Calculations on CdO (space group P42/mnm) with HSEsol yield a theoretical E_g (direct) of 1.023 eV. Experiment gives CdO (Fm-3m) a smallest direct gap of 2.29 eV (polycrystal, optical, degenerate n-type, annealed at 1000 C, Burstein shifted, photocurrent spectroscopy).

With SevenNet-0+D3(BJ) (machine-learned potential), we obtain for In substituting for Y (site 1 of 2) in Y2GaAlO6 (space group R3) (1 in 8) a substitutional energy of 4.7 eV.

Calculations on LuScTa2O8 (space group P2) with GGA-PBEsol yield a cell length a of 4.889 Å, a b lattice parameter of 5.678 Å and a lattice constant c of 5.146 Å.

With GGA-PBE, we obtain for the (100) surface plane of MnP-type IrSi (space group Pnma) (11.1 Å thick layer) a γ_surf of 2.5 J m⁻².

With GGA-PBE, we obtain for Al substituting for Cd (AlCd) in MgCdZn3O5 (space group R3m) (site fraction 1/4) a substitutional energy of -4.4 eV.

With GGA-PBE, we obtain for a neutral Sc vacancy in rock-salt ScP (space group Fm-3m) (32-atom cell) an average outward displacement of the defect's nearest neighbors of 0.013 Å and a max. displacement of host atoms of 0.028 Å.

Calculations on F substituting for O (FO) (6-fold site) in SrTiO3 (space group Imma) (dopant: F, 16.7%) with vdW-DF-cx yield a theoretical maximum bandgap in the neighbourhood of the Fermi energy of 2.276 eV and a theoretical energy gap between occupied and unoccupied states of 0.000 eV. Experimentally, undoped SrTiO3 (Pm-3m) has a band gap of 3.2 eV (bulk).

With SevenNet-0+D3(BJ) (machine-learned potential), we obtain for the neutral Pb vacancy (VPb) in Pb2ZrTiO6 (space group Amm2) (relative to the pure elements, supercell of 30 atoms) an energy of formation of 4.1 eV.

Calculations on 4H-SnS2 with PBEsol+D3(BJ) yield a volume per atom of 21 Å³/atom.

Calculations on Sb substituting for Te (SbTe) (6-fold site) in a sheet of Bi2Te3 (site fraction 1/21) with GGA-PBE yield a substitutional energy of 1.3 eV.

With PBE+D3(BJ), we obtain for a sheet of CdBiO2Cl (space group P21/m) (1 layer) a VBM depth below vacuum of 6.9 eV.

With r²SCAN, we obtain for Hf2Ti3CN4 (space group R3m) a DOS within ~0.4 eV of E_F of 0.344 states/eV per atom.

With AM05, we obtain for the neutral In vacancy (VIn) in YScInN3 (space group P3m1) (relative to the pure elements, supercell of 24 atoms) (remark: doubtful: it includes the strain energy of another functional's geometry) an energy of formation of 5.2 eV.

Calculations on the (010) surface plane of Zr2GaBi (space group Amm2) (5.9 Å thick layer) with GGA-PBE yield a DOS within ~0.2 eV of E_F of 1.095 states/eV per atom.

With GGA-PBEsol, we obtain for the (0001) surface plane of Fe2O3 (space group R-3c) (4.4 Å thick layer) (remark: doubtful) an electron work function of 4.0 eV. Measurements on Fe2O3 (α, R-3c) find a work function of 5.4 eV (single crystal, (0001) face, polished and annealed).

Calculations on a 2D sheet of WSSe (space group P-3m1) (thickness of 3 layers) with HSE06@PBE yield a theoretical energy gap of 1.4 eV. Experiment gives WSSe (P3m1) an optical gap of 1.9 eV (film, 1 layer, 0 K, photoluminescence).